First-principles data

Q: What does SevenNet-l3i5 (machine-learned potential) give for monoclinic O₆S₂Si [P2₁/c, #14]?
A: The energy of formation is -1.49 eV per atom.

Q: What does PBE give for rhombohedral ordered Mg₀.₅Cd₀.₅SnO₃ [R3, #146] (remark: doubtful: it includes the strain energy of another functional's geometry)?
A: The energy of formation is -1.55 eV per atom.

Q: What does LDA give for rhombohedral O₁₁Ta₂W₂ [R-3m, #166] (remark: doubtful: it includes the strain energy of another functional's geometry)?
A: The energy of formation is -2.72 eV per atom.

Task: estimate the MACE-MPA-0 (machine-learned potential) result for a sheet of rhombohedral BiGeScTe₄ [R3m, #160] (thickness 1 layer) (remark: doubtful: it includes the strain energy of another functional's geometry).
Answer: energy of formation -0.53 eV per atom

Task: estimate the MACE-MPA-0 (machine-learned potential) result for monoclinic N₂OSiTi [P2₁, #4].
Answer: energy of formation -1.73 eV per atom

Q: What does r²SCAN give for KLaZr2O6 [I-42m]?
A: The energy of formation is -3.53 eV per atom.

Task: estimate the r²SCAN result for trigonal C₂SiW [P3m1, #156].
Answer: energy of formation 0.14 eV per atom

Q: What does PBE give for rhombohedral AsCa₃O₈P [R3m, #160]?
A: The energy of formation is -2.43 eV per atom.

Q: What does PBEsol give for monoclinic Fe₃Ni₂Pt [C2/m, #12] (remark: doubtful: it includes the strain energy of another functional's geometry)?
A: The energy of formation is -0.02 eV per atom.

Task: estimate the PBEsol result for cubic CaMg₃Se₄ [Pm-3m, #221].
Answer: energy of formation -1.41 eV per atom

Q: What does rev-vdW-DF2 give for HfZrSe2Te2 [P2/m] (remark: doubtful: it includes the strain energy of another functional's geometry)?
A: The energy of formation is -1.18 eV per atom.

Task: estimate the PBE result for orthorhombic GeSiTi [Fdd2, #43] (remark: doubtful: it includes the strain energy of another functional's geometry).
Answer: energy of formation -0.46 eV per atom

Q: What does PBE give for tetragonal N₂ScY [P4/mmm, #123]?
A: The energy of formation is -1.74 eV per atom.

Task: estimate the WC result for monoclinic ordered Al₀.₅Ga₀.₅As [Cm, #8].
Answer: energy of formation -0.40 eV per atom

Task: estimate the LDA result for monoclinic C₄PdPtRb₄ [C2/m, #12] (remark: doubtful: it includes the strain energy of another functional's geometry).
Answer: energy of formation 0.03 eV per atom

Q: What does LDA give for cubic Al₂CuO₄ [Fd-3m, #227] (remark: doubtful: it includes the strain energy of another functional's geometry)?
A: The energy of formation is -2.56 eV per atom.
Measurements on Al2CuO4 (Fd-3m) find a formation enthalpy of -1824 kJ/mol (powder, DSC of the reaction with CO).